First-principles data

## collapsed tetragonal CaFe2As2 (I4/mmm)
WC results
density of electronic states g(E) within roughly 0.2 eV on either side of the Fermi level: 0.520 states/eV per atom

## W₂Nb₃ (Fmmm, No. 69)
r2SCAN+rVV10 results
density of electronic states g(E) within roughly 0.2 eV on either side of the Fermi level: 0.818 states/eV per atom

## HfMoTe₄ (P6̄m2, No. 187)
rev-vdW-DF2 results
density of electronic states g(E) within roughly 0.2 eV on either side of the Fermi level: 0.302 states/eV per atom

## TiSn2 (I4/mcm)
DFT-LDA results
density of electronic states g(E) within roughly 0.2 eV on either side of the Fermi level: 0.795 states/eV per atom

## B20 MnSi (P213), +3% biaxial strain in the (111) plane, other dimensions held
DFT-LDA results
density of electronic states g(E) within roughly 0.2 eV on either side of the Fermi level: 0.876 states/eV per atom
spin polarization near EF: 4.43 %
maximum local spin moment: 1.821 Bohr magnetons
observed: unstrained MnSi (cubic B20, P213): ordered moment = 0.4 μB (for Mn, 0 K)

## ordered Zr₀.₂₅Ti₀.₇₅Si (Pm, No. 6)
GGA-PBEsol results
density of electronic states g(E) within roughly 0.2 eV on either side of the Fermi level: 0.307 states/eV per atom

## MoRhIr₂ (P3m1, No. 156), same cell size and shape as MoRhCo₂
LDA (VWN) results
density of electronic states g(E) within roughly 0.2 eV on either side of the Fermi level: 0.731 states/eV per atom
average vF: 5.362 10⁵ m/s

## Ag₂In (P6₃/mmc, No. 194), at 2.5 GPa
optB88-vdW results
density of electronic states g(E) within roughly 0.2 eV on either side of the Fermi level: 0.255 states/eV per atom

## Sr₂ZrNbO₆ (P4/mmm, No. 123)
GGA-PBEsol results
density of electronic states g(E) within roughly 0.2 eV on either side of the Fermi level: 0.225 states/eV per atom

## PbHfO₂ (R3m, No. 160)
GGA-PBE results
density of electronic states g(E) within roughly 0.2 eV on either side of the Fermi level: 0.352 states/eV per atom
average vF: 5.908 10⁵ m/s

## TaWSi₂C₄ (P3m1, No. 156), biaxial ε∥ = -1.6%, (0001) plane
r²SCAN results
density of electronic states g(E) within roughly 0.2 eV on either side of the Fermi level: 0.370 states/eV per atom
strain energy per atom: 8.514 meV per atom
avg. in-plane stress (+ = tension): -7.234 GPa

## TaRhIrCo (Pmmm, No. 47)
GGA-PBEsol results
density of electronic states g(E) within roughly 0.2 eV on either side of the Fermi level: 0.639 states/eV per atom
average vF: 3.953 10⁵ m/s